Formula & Space group & Case & Theory & Remark & Result & observed \\
\hline
FeSi-type RuSi & - & - & GGA-PBEsol & - & Poisson's ratio (Voigt–Reuss–Hill average) 0.292; aggregate compressional wave velocity V$_P$ 6.758 km s⁻¹; v$_t$ (polycrystal) 3.660 km s⁻¹; θ$_D$ from the mean sound velocity 518.5 K & - \\
cesium thallium titanium hydride CsTlTiH$_6$ & P3m1, #156 & - & GGA-PBEsol & - & stiffness matrix element C13 13.01 GPa; stiffness matrix element C33 18.01 GPa; stiffness matrix element C44 11.60 GPa; Poisson's ratio (Voigt–Reuss–Hill average) 0.243; aggregate compressional wave velocity V$_P$ 2.573 km s⁻¹; v$_t$ (polycrystal) 1.500 km s⁻¹ & - \\
BaVO$_2$S & Pmm2, #25 & +0.75% uniaxial strain parallel to [010] & rev-vdW-DF2 & - & magnetic moment 0.2 μB/atom & - \\
tungsten zirconium sulfide WZrS$_4$ & P-3m1, #164 & - & GFN1-xTB (tight binding) & doubtful: it relaxed to a cell whose proportions differ from the given one's by over 8% & stiffness matrix element C33 77.66 GPa; stiffness matrix element C44 9.01 GPa; Poisson's ratio (Voigt–Reuss–Hill average) 0.315 & - \\
NaSbF4 & R-3m & - & GGA-PBE & - & incompressibility 49 GPa & - \\
MgZn5O6 & P3m1 & +1.5% uniaxial strain along [1-100] & PET-MAD-S 1.6 (machine-learned potential) & - & E$_{strain}$ 1.012 meV atom⁻¹; uniaxial tensile stress (negative in compression) 1.849 GPa & - \\
bismuth silver oxide BiAgO$_2$ & P6$_3$/mmc, #194 & - & PET-OMat-S (machine-learned potential) & - & atomic volume 19 Å3/atom & - \\
open-framework Si (Si24) & - & - & GGA-PBE & - & v$_t$ (polycrystal) 4.729 km s⁻¹; θ$_D$ from the mean sound velocity 556.9 K & Si (Fd-3m): transverse speed of sound = 5.33 km/s, Debye temperature = 636 K (calorimetric, near 0 K, from T^3 law) \\
PbSnAs2 & R3m & at 1 GPa & PET-OMAD-S+D3(BJ) (machine-learned potential) & - & atomic volume 30 Å3/atom & - \\
ordered In$_{0.5}$Ga$_{0.5}$S & - & 2D slab & r²SCAN & - & theoretical smallest valence-to-conduction band gap at the same k-point 2.451 eV & - \\
Ag-Cu-In-Sn compound Ag$_2$Cu$_3$InSn$_2$ & Pm, #6 & +1% uniaxial strain parallel to [010] & GGA-PBEsol & - & D(E) averaged from about 0.2 eV below to about 0.2 eV above E$_F$ 0.311 states/eV per atom & - \\
TiSi$_2$O$_6$ & C222, #21 & - & GW (G₀W₀@PBE) & - & theoretical VBM–CBM gap 7.1 eV & - \\
NiSi2 & Fm-3m & -2% biaxial strain in the (111) plane & SevenNet-l3i5 (machine-learned potential) & without LO-TO splitting & highest optical phonon frequency at Γ 282 cm-1 & - \\
strontium nickel rhenium oxide Sr$_2$NiReO$_6$ & Fm-3m, #225 & - & GGA-PBE & doubtful & D(E) averaged from about 0.2 eV below to about 0.2 eV above E$_F$ 0.851 states/eV per atom; spin polarization near E$_F$ 32.50 %; maximum local spin moment 0.352 Bohr magnetons & - \\
La-Ir compound LaIr$_2$ & Fd-3m, #227 & - & GGA-PBE & doubtful & D(E) averaged from about 0.2 eV below to about 0.2 eV above E$_F$ 0.502 states/eV per atom & - \\
Cd$_2$MgSeTe$_2$ & P3m1, #156 & +2% (0001) biaxial strain & GGA-PBE & - & ε$_{zz}$ (z normal to the (0001) plane) -1.541 % & - \\
beryllium cadmium mercury telluride BeCd$_2$HgTe$_4$ & Pmm2, #25 & - & WC & - & atomic volume 31 Å3/atom & - \\
platinum indium phosphide Pt$_8$In$_2$P & P4/mmm, #123 & - & PET-OMAD-S (machine-learned potential) & - & lowest ω$_{opt}$(Γ) (< 0 if imaginary) 43.96 cm-1 & - \\
strontium titanium oxide SrTiO$_3$ & P4mm, #99 & - & PBE+U & - & atomic volume 12 Å3/atom & SrTiO3 (Pm-3m): volume = 11.91 Å³/atom (diffraction) \\
B$_4$N$_3$P & P3m1, #156 & - & PET-MAD-S 1.6 (machine-learned potential) & doubtful: it includes the strain energy of another functional's geometry & E$_f$ -0.8 eV atom⁻¹ & - \\
In$_2$GaAs$_2$Sb & Cm, #8 & - & r²SCAN & - & cell length a 14.34 angstrom; cell parameter along the b axis 4.311 angstrom; unit cell dimension c 6.117 angstrom; mass density 5.534 g/cm3; mean distance to the closest neighbouring atom 2.566 angstrom; conventional unit-cell parameter β 115.0 deg & - \\
ordered ZnS$_{0.25}$Se$_{0.5}$Te$_{0.25}$ & P3m1, #156 & +0.8% (0001) biaxial strain & HSE06@PBE & - & theoretical smallest valence-to-conduction band gap at the same k-point 1.230 eV & - \\
wurtzite CdO & P6$_3$mc, #186 & +3% (11-20) biaxial strain & GGA-PBEsol & - & theoretical VBM–CBM gap 0.0 eV & unstrained CdO (Fm-3m): band gap = 0.84 eV (100 K, thermoreflectance) \\
wurtzite SiGe & P63mc & - & PET-MAD-S 1.6 (machine-learned potential) & - & atomic volume 21 Å3/atom & - \\
ordered HfS$_{1.75}$Se$_{0.25}$ & P3m1, #156 & (0001) plane strained biaxially by -2.25%, remaining dimensions unchanged & PBE+D3(BJ) & - & lowest ω$_{opt}$(Γ) (< 0 if imaginary) 61.21 cm-1 & - \\
PbRuO3Te & Amm2 & - & GGA-PBEsol & - & atomic volume 17 Å3/atom & - \\
yttrium scandium aluminum oxide Y$_2$ScAlO$_6$ & P-6m2, #187 & at 6 GPa & MS2 & - & atomic volume 12 Å3/atom & - \\
PtNiAlAs & Pmn21 & -0.75% biaxial strain in the (001) plane & PET-MAD-S 1.6 (machine-learned potential) & - & atomic volume 15 Å3/atom & - \\
vanadium tin telluride VSnTe$_4$ & P-3m1, #164 & - & PBE+D3(BJ) & - & cell length a 3.880 angstrom; unit cell dimension c 25.07 angstrom; mass density 6.909 g/cm3; mean distance to the closest neighbouring atom 2.837 angstrom & - \\
CdS & F-43m & on the lattice of CdSe & GGA-PBEsol & - & incompressibility 32 GPa & unstrained CdS (hexagonal, P63mc): bulk modulus = 59 GPa (293 K, polycrystal average from single-crystal data) \\
SrCaSnZrO$_6$ & F-43m, #216 & - & r²SCAN & doubtful & mean distance to the closest neighbouring atom 2.204 angstrom; cell length a 8.175 angstrom; mean distance d$_{avg}$ of the 6 nearest atoms from the Sn site 2.029 angstrom & - \\
gallium aluminum nitride Ga$_5$AlN$_6$ & Cm, #8 & - & r²SCAN & - & atomic volume 11 Å3/atom & - \\